Simulation summary

Task: estimate the LDA result for orthorhombic SrPb4Se5 (#71) (remark: doubtful).
Answer: average electron effective mass 0.19 m0

Task: estimate the HSE result for L10 CrPt.
Answer: DOS within ~0.4 eV of EF 0.904 states/eV per atom, largest normal-mode wavenumber at the simulation cell's Brillouin-zone center 234.6 cm^-1 and largest on-site spin moment 3.611 Bohr magnetons
Experiment gives CrPt (CuAuI type, P4/mmm) an ordered moment of 2.24 μB (for Cr, 300 K, atomically ordered).

Q: What does PBEsol+DMFT give for tetragonal Fe5NiGa2 (#139) ((100) biaxial strain, ε = -3%)?
A: The theoretical E_gap is 0.00 eV.

Task: estimate the GGA-PBEsol result for tetragonal KInCl4 (#82).
Answer: hole eff. mass (directional harmonic avg.) 1.450 m0

Q: What does GGA-PBEsol give for triclinic iron tetranitride (#2) ((001) biaxial strain, ε = -3%)?
A: The magnetic moment is 0.03 μB per atom.

Task: estimate the TASK result for Na2YScTe4 (P2/m).
Answer: theoretical E_gap 1.76 eV

Task: estimate the GGA-PBEsol result for cubic ZrRu2Sn (#225).
Answer: minimum optical phonon frequency ω_min at the Γ point (imaginary modes negative) 187.9 cm^-1

Q: What does r²SCAN give for orthorhombic Cs2K3NaH4Br2 (#38)?
A: The average electron effective mass is 0.56 m0.

Q: What does HSE06+BSE give for CdZnSc4O8 (F-43m)?
A: The refractive index n at 589 nm with electron-hole interaction is 2.118.

Task: estimate the PET-OMAD-S (machine-learned potential) result for Y3LuB4 (Cm).
Answer: bulk elastic modulus 74 GPa

Q: What does PET-OMat-S (machine-learned potential) give for monoclinic Ca4Au2BiP (#10)?
A: The minimum optical phonon frequency ω_min at the Γ point (imaginary modes negative) is 34.02 cm^-1.

Q: What does SevenNet-0 (machine-learned potential) give for cubic Ta3Hg (#223) (remark: without LO-TO splitting)?
A: The highest phonon wavenumber at q = 0 (without LO–TO splitting) is 175 cm^-1.

Task: estimate the r2SCAN+D3(BJ) result for Mg2Hg2SSe3 (P3m1).
Answer: minimum optical phonon frequency ω_min at the Γ point (imaginary modes negative) 20.20 cm^-1

Q: What does r²SCAN give for Ba2YSbO6 (Fm-3m) (on the lattice of Ba2ScSbO6)?
A: The minimum optical phonon frequency ω_min at the Γ point (imaginary modes negative) is -51.54 cm^-1.

Q: What does GGA-PBEsol give for smithsonite (zinc(II) carbonate) (#167) ((11-20) biaxial strain, ε = -3%)?
A: The strain-induced change in total energy is 12.05 meV per atom and the mean in-plane stress (negative in compression) is -7.223 GPa.

Task: estimate the LDA result for rhombohedral gallium monosulfide (#160).
Answer: theoretical E_gap 1.43 eV
Experiment gives GaS (3-layer polytype, R3m) a band gap of 2.53 eV (nanostructure, optical).

Task: estimate the SCAN result for ScGaAl2N4 (P3m1) (-1.5% uniaxial strain along [0001]).
Answer: cell volume per atom 11.5 Å3/atom

Q: What does GGA-PBEsol give for CsRb3Ni2O4 (Amm2)?
A: The ΔHf is -1.12 eV/atom.

Task: estimate the PBEsol+D3(BJ) result for cubic Li2BiIO6 (#225).
Answer: theoretical E_gap 1.38 eV

Task: estimate the M06-2X result for ZnHgS2 (Pmn21) (-0.75% biaxial strain in the (001) plane).
Answer: theoretical Eg^dir 3.938 eV

Q: What does GGA-PBEsol give for LaInSe3 (Pnma)?
A: The average electron effective mass is 0.34 m0.

Q: What does r2SCANh give for Mg4As2O (I4/mmm)?
A: The theoretical Eg^dir is 2.574 eV.

Task: estimate the r²SCAN result for orthorhombic Ti3Ta (#63) (lattice fixed to that of Ti3V).
Answer: DOS within ~0.2 eV of EF 1.056 states/eV per atom

Q: What does PBEsol+DMFT give for tetragonal SrRu2SiP (#107)?
A: The largest persistent d-electron local moment in the paramagnet is 0.058 Bohr magnetons, the max. instantaneous d moment is 1.407 Bohr magnetons and the quasi-particle mass in units of the bare band mass is 1.092.